Computed values

Task: estimate the HSE06@PBE result for Si_Ge× in ordered Ge0.5Si0.5O2 in P-421m (calculated in a cell of 24 atoms).
Answer: calculated largest eigenvalue gap in the neighborhood of the Fermi level 5.074 eV and calculated energy of the lowest unoccupied state relative to the highest occupied state 5.074 eV

Q: What does PBE give for Cd_Ga (3-fold site) in Ga2CS in P3m1 (+2% biaxial strain in the (0001) plane (indexed on the ordered cell), 1 in 18)?
A: The calculated largest eigenvalue gap in the neighborhood of the Fermi level is 0.651 eV and the calculated energy of the lowest unoccupied state relative to the highest occupied state is 0.000 eV.

Task: estimate the PBE0 result for a neutral S-on-Mo antisite in 2H-MoS2 in P63/mmc (under +1% of biaxial strain in the (0001) plane, 24-atom cell) (remark: doubtful).
Answer: calculated largest eigenvalue gap in the neighborhood of the Fermi level 1.150 eV

Q: What does PBEsol+D3 give for Cl_Se in Li3PSeS3 in Cm (1/8 substitution)?
A: The calculated largest eigenvalue gap in the neighborhood of the Fermi level is 1.086 eV and the calculated energy of the lowest unoccupied state relative to the highest occupied state is 0.620 eV.

Task: estimate the HSE06@PBE result for In4Al3P5As2 in Cm.
Answer: calculated largest eigenvalue gap in the neighborhood of the Fermi level 1.627 eV and calculated energy of the lowest unoccupied state relative to the highest occupied state 1.627 eV

Task: estimate the LDA result for a neutral Te vacancy (next to 2 Bi and 1 Sb) in a sheet of BiSbSeTe2 (20-atom cell).
Answer: calculated largest eigenvalue gap in the neighborhood of the Fermi level 0.422 eV and calculated energy of the lowest unoccupied state relative to the highest occupied state 0.422 eV

Q: What does HSE06 give for cubic perovskite RbMgF3 in Pm-3m?
A: The calculated largest eigenvalue gap in the neighborhood of the Fermi level is 9.584 eV and the calculated energy of the lowest unoccupied state relative to the highest occupied state is 9.584 eV.

Q: What does MS2 give for P_Cl× in Ba2PCl in R-3m (calculated in a cell of 28 atoms)?
A: The calculated largest eigenvalue gap in the neighborhood of the Fermi level is 0.686 eV and the calculated energy of the lowest unoccupied state relative to the highest occupied state is 0.000 eV.

Task: estimate the HSE06 result for Bi_Ge (site 2 of 2) in ordered Ge0.75Si0.25O2 in C2/m (x_Bi = 16.7%) (remark: doubtful).
Answer: calculated largest eigenvalue gap in the neighborhood of the Fermi level 1.315 eV, total spin magnetic moment of the cell 0.000 Bohr magnetons and largest on-site spin moment 0.000 Bohr magnetons

Experimentally, MoSSe (P3m1) has an optical gap of 1.68 eV (film, 1 layer, photoluminescence).
Q: What does PBE0 give for V_Mo× (next to 6 Se) in MoSSe in P-6m2 (calculated in a cell of 24 atoms) (remark: doubtful)?
A: The calculated largest eigenvalue gap in the neighborhood of the Fermi level is 0.920 eV and the calculated energy of the lowest unoccupied state relative to the highest occupied state is 0.920 eV.

Q: What does LAK give for Ga_Ca in Ca4ZnO5 in I4/m (x_Ga = 8.33%)?
A: The calculated largest eigenvalue gap in the neighborhood of the Fermi level is 1.757 eV and the calculated energy of the lowest unoccupied state relative to the highest occupied state is 0.728 eV.

As measured, undoped SrSnO3 (Pnma) has a band gap of 4.16 eV.
Q: What does HSE06@PBE give for Hf_Sn in cubic perovskite strontium stannate (1/8 substitution)?
A: The calculated largest eigenvalue gap in the neighborhood of the Fermi level is 3.391 eV and the calculated energy of the lowest unoccupied state relative to the highest occupied state is 3.391 eV.